DFT (PBEsol) gives CuPdSn6 in R-3 a lowest optical phonon at the zone centre (negative if imaginary) of 38.74 cm⁻¹.
DFT (PBEsol) gives Ba2PbTiO6 in Fm-3m (+3% (001) biaxial strain) (remark: doubtful) a lowest optical phonon at the zone centre (negative if imaginary) of -66.05 cm⁻¹.
SevenNet-l3i5 (machine-learned potential) predicts that Sc4InSeS2 in P2/m has a lowest optical phonon at the zone centre (negative if imaginary) of 72.94 cm⁻¹.
rigid-ion Morse (force field) predicts that Mg4ScAlO7 in P63/mmc has a lowest optical phonon at the zone centre (negative if imaginary) of 33.06 cm⁻¹.
PET-MAD-S 1.6 (machine-learned potential) gives Sc2BiSe in Pmmn a lowest optical phonon at the zone centre (negative if imaginary) of 16.67 cm⁻¹.
MACE-MPA-0 (machine-learned potential) predicts that FeCo3Ni12 in P4/mmm has a lowest optical phonon at the zone centre (negative if imaginary) of 87.85 cm⁻¹.
SevenNet-0 (machine-learned potential) gives Fe5Ni4Si3 in Imm2 a lowest optical phonon at the zone centre (negative if imaginary) of -56.53 cm⁻¹.
PET-OMat-S (machine-learned potential) predicts that Sc3In3Sb2S4 in P-1 has a lowest optical phonon at the zone centre (negative if imaginary) of -43.51 cm⁻¹.
DFT (PBEsol) gives ordered Ca3Sn0.5Si0.5O in P4/mmm a lowest optical phonon at the zone centre (negative if imaginary) of 54.34 cm⁻¹.
DFT (r2SCAN) gives CuHg2GaTe4 in I-4 a lowest optical phonon at the zone centre (negative if imaginary) of 28.00 cm⁻¹.
MACE-MPA-0 (machine-learned potential) gives CuSnZn2O4 in P2/m a lowest optical phonon at the zone centre (negative if imaginary) of -76.10 cm⁻¹.
MACE-MPA-0 (machine-learned potential) predicts that La2Si2O7 in C2/m has a lowest optical phonon at the zone centre (negative if imaginary) of 51.46 cm⁻¹.
hybrid DFT (HSE06) predicts that Ca7Sb3O2 in I4/mmm has a lowest optical phonon at the zone centre (negative if imaginary) of 59.29 cm⁻¹.
DFT (r2SCAN) predicts that TiTa2NiSi4 in Pmm2 (remark: doubtful: it relaxed to a cell whose proportions differ from the given one's by over 8%) has a lowest optical phonon at the zone centre (negative if imaginary) of -89.73 cm⁻¹.
PET-MAD-S 1.6 (machine-learned potential) gives Pb2CdZnSe4 in Pm a lowest optical phonon at the zone centre (negative if imaginary) of 10.10 cm⁻¹.
PET-OMat-S (machine-learned potential) predicts that Ru2IrCo3Ni2 in Pmmm has a lowest optical phonon at the zone centre (negative if imaginary) of 119.5 cm⁻¹.
PET-OMat-S (machine-learned potential) gives Ca2NiI in P21/m a lowest optical phonon at the zone centre (negative if imaginary) of 55.28 cm⁻¹.
MACE-MPA-0 (machine-learned potential) predicts that VRu5 in Cmmm has a lowest optical phonon at the zone centre (negative if imaginary) of 112.0 cm⁻¹.
AM05 predicts that zinc-blende silicon carbide (+2% equibiaxial strain in (111), other strain components zero) has a lowest optical phonon at the zone centre (negative if imaginary) of 746.4 cm⁻¹, a mean electronic relative permittivity of 7.163, a long-wavelength refractive index (mean over directions) of 2.676 and a birefringence (extraordinary less ordinary index) of -0.030. Experimentally, unstrained SiC (3C, F-43m) has an electronic permittivity of 6.52 (index squared extrapolated to zero photon energy, refractive index extrapolation). Experimentally, unstrained SiC (6-layer polytype, P63mc) has a size of the birefringence of 0.043 (at 589 nm, Thibault's sodium-light value). Experimentally, unstrained SiC (cubic, F-43m) has a refractive index of 2.6264 (at 691 nm, 300 K, high purity, defect free).
PET-OMat-S (machine-learned potential) predicts that La2GdAg in I4/mmm has a lowest optical phonon at the zone centre (negative if imaginary) of 49.08 cm⁻¹.
PET-MAD-S 1.6 (machine-learned potential) predicts that K2LiP in Cmcm has a lowest optical phonon at the zone centre (negative if imaginary) of 77.27 cm⁻¹.
PET-OMat-S (machine-learned potential) gives NiCuSn8 in C222 a lowest optical phonon at the zone centre (negative if imaginary) of 44.26 cm⁻¹.
PET-OMat-S (machine-learned potential) gives Cd3Be2S5 in Imm2 a lowest optical phonon at the zone centre (negative if imaginary) of 47.24 cm⁻¹.
MACE-MPA-0 (machine-learned potential) gives InAl3BP5 in Cm a lowest optical phonon at the zone centre (negative if imaginary) of 75.59 cm⁻¹.